Simulation summary

* TaMoCN (Pmm2): r2SCAN E$_{f}$ -0.76 eV per atom
* ordered Mg$_{0.2}$Cd$_{0.8}$S$_{0.4}$Se$_{0.6}$ (Imm2): AM05 (remark: doubtful: it includes the strain energy of another functional's geometry) E$_{f}$ -0.71 eV per atom
* IrSi (P4/nmm): PET-OMat-S (machine-learned potential) E$_{f}$ -0.48 eV per atom; vs measured: IrSi (Pnma): formation enthalpy = -129 kJ/mol, or -0.667 eV per atom
* Hf$_{3}$Se$_{3}$S$_{2}$Te (P1): rVV10 E$_{f}$ -1.32 eV per atom
* CaGaAlS4 (P4/nbm): PBEsol E$_{f}$ -1.29 eV per atom
* NaRbK$_{2}$OI$_{2}$ (I4mm): LDA (remark: doubtful: it includes the strain energy of another functional's geometry) E$_{f}$ -1.51 eV per atom
* Ba2In2O5 (I-42m): r²SCAN+D3(BJ) E$_{f}$ -2.29 eV per atom
* SrCaMgTeO$_{6}$ (Cm): r²SCAN+D3(BJ)-ATM (remark: doubtful: it includes the strain energy of another functional's geometry) E$_{f}$ -2.59 eV per atom